Computed values

## GeBiSbTe4 (space group P2), (001) in-plane biaxial strain of -2.4%
LDA results
strain energy per atom: 6.028 meV atom⁻¹
mean in-plane stress (negative in compression): -1.243 GPa

## HfTiRu2O8 (space group P2/m), -1.2% uniaxial deformation along [100]
PBE results
average volume per atom: 11.3 Å³ per atom

## SrAl2PbO6 (space group P4/mmm)
MACE-MPA-0 (machine-learned potential) results
single-crystal elastic constant C44: 68.16 GPa
Poisson's ratio νH in the Hill approximation: 0.300
longitudinal wave velocity of the polycrystalline aggregate: 5.651 km/s
polycrystalline transverse sound velocity: 3.018 km/s
Debye temperature derived from elastic moduli: 446.8 K

## Co2FeTl (space group Fm-3m)
PBE results
remark: doubtful: it includes the strain energy of another functional's geometry
formation enthalpy: 0.38 eV atom⁻¹

## Cu5In (space group P-6m2)
revPBE results
near-Fermi-level density of states (DOS, window half-width ≈ 0.2 eV): 0.265 states/eV per atom

## W4S5Se3 (space group Pm), Pm ordering, 35% unlike pairs
PBE+D3(BJ) results
average volume per atom: 18.3 Å³ per atom

## GeSi5N8 (space group I-4)
PBEsol results
remark: doubtful
directionally averaged hole effective mass (harmonic mean): 1.379 m₀

## Zr7Nb2 (space group P-6m2)
PET-MAD-S 1.6 (machine-learned potential) results
average volume per atom: 22.0 Å³ per atom

## Sn4GeSTe4 (space group R3m), (11-20) in-plane biaxial strain of +1%
PBE results
remark: doubtful: the gap is so narrow that the bands may be inverted
directionally averaged hole effective mass (harmonic mean): 0.319 m₀

## MoRu (space group P-6m2)
SevenNet-l3i5 (machine-learned potential) results
average volume per atom: 14.9 Å³ per atom

## defect chalcopyrite CdGa2Se4
PBEsol+D3 results
electron effective mass: 0.13 m₀
observed: electron mass 0.14 m_e (single crystal, 13 K, analysis of measured exciton spectra)

## CuNbO3 (space group R-3c)
PBE results
K0: 206 GPa

## MoSeTe, two-dimensional crystal, ΔL/L0 = +2.4% along the in-plane direction orthogonal to a shortest lattice vector, other dimensions clamped
HSE06@PBE results
calculated band gap: 1.48 eV

## Li2InSn (space group Fm-3m), at a pressure of 4 GPa
PBEsol results
near-Fermi-level density of states (DOS, window half-width ≈ 0.2 eV): 0.257 states/eV per atom

## TaSnS4 (space group P2/m)
optB86b-vdW results
remark: doubtful: it includes the strain energy of another functional's geometry
formation enthalpy: -0.83 eV atom⁻¹

## GeSi3 (space group P-4m2), +3.6% biaxial strain parallel to (100), zero out-of-plane strain
r2SCAN results
strain energy per atom: 35.92 meV atom⁻¹
mean in-plane stress (negative in compression): 7.137 GPa

## beta-quartz SiO2
PW91 results
average volume per atom: 14.0 Å³ per atom
observed: volume 13.23 Å³/atom (diffraction)

## CuH4CoO4 (space group P-1), -0.8% uniaxial strain along [100]
rVV10 results
lattice parameter a: 3.276 Å
cell parameter along the b axis: 4.627 Å
c lattice constant: 5.515 Å
density ρ: 3.826 g/cm^3
mean distance to the closest neighbouring atom: 1.188 Å
shortest bond length from Cu to its first coordination sphere: 1.996 Å

## FeGaO2Br2, two-dimensional crystal, at the lattice parameters of FeGaO2Cl2
HSE06 results
calculated band gap: 2.57 eV

## HfZrPdPtSi2 (space group Pmc21), (010) in-plane biaxial strain of +0.8%
CHGNet 0.3.0 (machine-learned potential) results
strain energy per atom: 0.526 meV atom⁻¹
mean in-plane stress (negative in compression): 0.655 GPa

## PbHgSe2 (space group P-6m2)
HSE06 results
calculated band gap: 0.00 eV

## Pd3Cu (space group Pmmm)
PET-OMat-S (machine-learned potential) results
lowest zone-centre optic mode frequency (negative when imaginary): 86.92 cm^-1

## SnSiO4 (space group P63)
PBEsol results
calculated minimum vertical band gap: 2.975 eV

## ZrTiO4 (space group Pmn21), (001) in-plane biaxial strain of -1.5%
PBE results
directionally averaged hole effective mass (harmonic mean): 2.438 m₀
strain energy per atom: 4.999 meV atom⁻¹
mean in-plane stress (negative in compression): -4.312 GPa